Formula, Symmetry, Case, Method, Remark, Result, experiment
orthorhombic La5Ir2Sn, "Fmmm, No. 69", "neutral tin self-interstitial (Sn_i), 32-atom supercell", r2SCAN, -, maximum change in position of a host atom 2.531 Å, -
hexagonal MnSe, "P63mc, No. 186", -, PET-OMat-S+D3(BJ) (machine-learned potential), not the ground state, E_f -0.36 eV atom⁻¹, "MnSe (Fm-3m): formation enthalpy -156.5 kJ/mol (powder, 298 K, Knudsen effusion at 1414-1628 K)"
Au4Zn3In, P4/mmm, "neutral Zn vacancy (site 2 of 3), 32-atom cell, from the pure elements", AM05, doubtful: it includes the strain energy of another functional's geometry, defect formation energy 0.70 eV, -
cubic Cs2TcBr6(110) slab, "Fm-3m, No. 225", t_film = 7.4 Å, r2SCAN, -, electronic DOS in a window of about ±0.2 eV centered on the Fermi energy 1.659 states/eV per atom, -
monoclinic Sb4As2S3, "C2/m, No. 12", -, PBEsol, -, avg. distance from S to its 5 NNs 2.868 Å, -
monoclinic Ca2HfPbO6, "P21/c, No. 14", -, r2SCAN+rVV10, doubtful: it includes the strain energy of another functional's geometry, E_f -2.86 eV atom⁻¹, -
orthorhombic Sr3Mg2Au3Sn, "Amm2, No. 38", -, MACE-MPA-0 (machine-learned potential), -, mean atomic volume 27.0 Å³/atom, -
orthorhombic V3CrRh20, "Fmm2, No. 42", -, HSE06, -, electronic DOS in a window of about ±0.4 eV centered on the Fermi energy 0.824 states/eV per atom; enthalpy of mixing ΔH_mix from the P-62m end members CrRh5 and VRh5 -3.615 meV per atom, -